Calculated properties

Calculations on Ga₂Pd₄Mg₃ in P3̄m1 (+2.4% biaxial strain in the (0001) plane) with HSE12 (remark: doubtful) yield a strain energy per atom of 11.89 meV per atom.

Calculations on Pb4Sn3S6Se in Cm with GGA-PBEsol yield an average volume per atom of 25.1 Å³ per atom.

Calculations on TaVSe₄ in P2/c with r²SCAN (remark: doubtful) yield an average volume per atom of 21.8 Å³ per atom.

With PBEsol0, we obtain for C₈H₁₀N₁₄O₄ in P1̄ a theoretical minimum direct band gap of 4.095 eV.

With HSE06, we obtain for HfPoSe₄ in P2/m (remark: doubtful: it includes the strain energy of another functional's geometry) an enthalpy of formation of -0.79 eV per atom.

Calculations on InPd₂Sr in Pmma (+1% biaxial strain in the (001) plane) with r²SCAN yield an average volume per atom of 23.1 Å³ per atom.

With GGA-PBEsol, we obtain for In₂Ni₂Cu in P3̄m1 an average DOS within approximately ±0.2 eV of the Fermi level of 0.577 states/eV per atom.

With r2SCAN+D3(BJ), we obtain for YSeCl in Pmmn a theoretical minimum direct band gap of 2.757 eV.

Calculations on Mg6Pd8SbAs in P2/m (-0.5% biaxial strain in the (001) plane) with PET-MAD-S 1.6 (machine-learned potential) yield a strain energy per atom of 0.517 meV per atom and a mean in-plane normal stress in the tension-positive convention of -1.001 GPa.

Calculations on Zn₂Co₂ZrHf in Amm2 (+3% shear strain between [010] and [100]) with r²SCAN yield an average nearest-neighbor distance ⟨d_NN⟩ of 2.539 Å, a shortest Zr nearest-neighbour distance of 2.642 Å and a longest Zr–X distance (X = first-shell neighbor) of 3.357 Å.

With HSEsol, we obtain for ScV2B6 in P6/mmm (P6/mmm order with 50% unlike pairs) an average DOS within approximately ±0.4 eV of the Fermi level of 0.243 states/eV per atom.

Calculations on Sc5RhPd4 in P4/mmm (-2% biaxial strain in the (100) plane) with r²SCAN yield an average volume per atom of 17.4 Å³ per atom.

Calculations on AuAgPd₈ in P2/m with PET-OMat-S (machine-learned potential) yield a bulk elastic modulus of 149 GPa.

Calculations on Sn₄S₃Te in C2/c with GGA-PBEsol yield an average volume per atom of 25.4 Å³ per atom.

With MACE-MPA-0 (machine-learned potential), we obtain for zircon-type ScPO₄ in I4₁/amd (+2.4% uniaxial strain along [100]) an average volume per atom of 11.1 Å³ per atom. Measurements on unstrained ScPO4 (I41/amd) find a volume of 10.50 Å³/atom (diffraction).

With r²SCAN, we obtain for AgAu3In in P-1 (remark: doubtful: it includes the strain energy of another functional's geometry) an enthalpy of formation of -0.08 eV per atom.

With SevenNet-0+D3(BJ) (machine-learned potential), we obtain for CdSbI in P21/m (remark: doubtful) an enthalpy of formation of -0.41 eV per atom.

Calculations on Al₆N₃As₂Sb in Cm with PET-MAD-S 1.6 (machine-learned potential) yield a bulk elastic modulus of 106 GPa.

With PET-OMAD-S (machine-learned potential), we obtain for MoTi₂Ge₆ in C222 (on the lattice of V2MoGe6) a Voigt–Reuss–Hill shear modulus of 111.1 GPa, a Hill Young's modulus E_H of 273.8 GPa, a Hill-averaged Poisson ratio of 0.233, a longitudinal wave speed c_L in a polycrystal of 6.299 km s⁻¹, an isotropic aggregate V_S of 3.719 km s⁻¹ and a Debye temperature from elastic wave velocities of 504.0 K.

With PET-MAD-S 1.6 (machine-learned potential), we obtain for Ga2F3 in C2/m a minimum optical phonon frequency ω_min at the Γ point (imaginary modes negative) of -30.67 cm-1.

With r²SCAN, we obtain for CuAuBrI in P3m1 a conduction-band effective mass of 0.12 m_0.

Calculations on Cu5Sn in R32 with GGA-PBEsol yield an average volume per atom of 13.0 Å³ per atom.

Calculations on Cr₂BaO₄ in Imma with r²SCAN (remark: not the ground state) yield an enthalpy of formation of -2.42 eV per atom.

Calculations on CdUSr₂O₆ in Fm3̄m with HSE06 (remark: doubtful) yield a harmonic mean of the directional hole effective masses of 1.054 m_0.

Calculations on chalcopyrite MgSiP₂ in I4̄2d (-0.5% uniaxial strain along [100]) with HSE06 yield a theoretical minimum direct band gap of 2.028 eV, a harmonic mean of the directional hole effective masses of 0.358 m_0, a median photon energy of the optical transitions of 5.634 eV, a strain energy per atom of 0.129 meV per atom and an axial stress under uniaxial loading (tensile positive) of -0.405 GPa. In the lab, unstrained MgSiP2 (chalcopyrite, I-42d) shows a band gap of 2.34 eV (UV-vis-NIR transmittance).

With GGA-PBEsol, we obtain for Cr3Si-type V₃Ge an average volume per atom of 13.0 Å³ per atom. Experimentally, it has a volume of 13.61 Å³/atom (diffraction).

Calculations on Sc4Ni3In in R-3m with r²SCAN yield a bulk elastic modulus of 103 GPa.

With MACE-MPA-0 (machine-learned potential), we obtain for Cu₂ScO₄ in I4₁/a an average volume per atom of 10.2 Å³ per atom.

Calculations on Cu2Ni in Cmcm with BLYP yield an average DOS within approximately ±0.2 eV of the Fermi level of 0.500 states/eV per atom.

With PET-OMat-S (machine-learned potential), we obtain for BaLi4Bi2 in R-3m a Voigt–Reuss–Hill shear modulus of 19.77 GPa, a Hill Young's modulus E_H of 46.84 GPa, a second-order elastic constant C11 of 58.98 GPa, a second-order elastic constant C12 of 11.54 GPa, a second-order elastic constant C13 of 7.35 GPa and a second-order elastic constant C33 of 52.89 GPa.

Calculations on Ti2H3Br3 in Amm2 with PBEsol+DMFT yield a theoretical band gap of 0.00 eV.

Calculations on CuAlPt₂W₂ in P2₁/m (-1% biaxial strain in the (001) plane) with EAM (force field) yield an average volume per atom of 15.2 Å³ per atom.